Simulation summary

Calculations on Al3NiSr2O8 [P2_1, no. 4] with PBE+U yield a cell volume per atom of 14.3 A^3/atom.

Calculations on HgNaP [P6_3mc, no. 186] with BLYP yield a cell volume per atom of 28.1 A^3/atom.

Calculations on ordered Si0.5Ge0.5 [P2_1/m, no. 11] (ε_biax = -2% in the (001) plane) with MACE-MPA-0 (machine-learned potential) yield a cell volume per atom of 21.2 A^3/atom.

With MACE-MPA-0 (machine-learned potential), we obtain for TiW2ZrSi4 [Pm, no. 6] (remark: doubtful: it relaxed to a cell whose proportions differ from the given one's by over 8%) a cell volume per atom of 15.0 A^3/atom.

With PET-OMat-S (machine-learned potential), we obtain for ordered Sn0.6Ge0.2Si0.2 [R3m, no. 160] (ε_biax = -1% in the (0001) plane) a cell volume per atom of 30.0 A^3/atom.

With PET-OMAD-S (machine-learned potential), we obtain for Al2GaPAs2 [Imm2, no. 44] a cell volume per atom of 22.0 A^3/atom.

With MACE-MPA-0 (machine-learned potential), we obtain for Sn2GaCuO6 [R3, no. 146] a cell volume per atom of 11.8 A^3/atom.

Calculations on Sn9Si7 [Cm] with MACE-MPA-0+D3(BJ) (machine-learned potential) yield a cell volume per atom of 27.4 A^3/atom.

With DFT-LDA, we obtain for GaScCu2O4 [P-3m1, no. 164] a cell volume per atom of 11.5 A^3/atom.

With GFN1-xTB (tight binding), we obtain for lonsdaleite Ge (-2.25% uniaxial strain parallel to [11-20]) a cell volume per atom of 24.1 A^3/atom. As measured, unstrained Ge (Fd-3m) has a volume of 22.64 Å³/atom (298 K, diffraction).

With PET-OMAD-S+D3(BJ) (machine-learned potential), we obtain for InCuCl4 [P2/m, no. 10] a cell volume per atom of 21.1 A^3/atom.

With GGA-PBE, we obtain for FeRuBi2O6 [R3, no. 146] (remark: doubtful) a cell volume per atom of 12.9 A^3/atom.

With DFT-LDA, we obtain for Pt3PdTe4 [Cm, no. 8] (ε_biax = +2% in the (010) plane) a cell volume per atom of 22.6 A^3/atom.

With PET-OMat-S (machine-learned potential), we obtain for bronze-phase TiO2 (ε_biax = -3% in the (001) plane) a cell volume per atom of 11.9 A^3/atom. Experimentally, unstrained TiO2 (P42/mnm) has a volume of 10.39 Å³/atom (300 K, diffraction).

Calculations on ordered Ta0.5Nb0.5P [P-6m2, no. 187] with PET-OMat-S (machine-learned potential) yield a cell volume per atom of 16.1 A^3/atom.

Calculations on ZrMo2ReS8 [P3m1] with GFN1-xTB (tight binding) (remark: doubtful: it relaxed to a cell whose proportions differ from the given one's by over 8%) yield a cell volume per atom of 18.4 A^3/atom.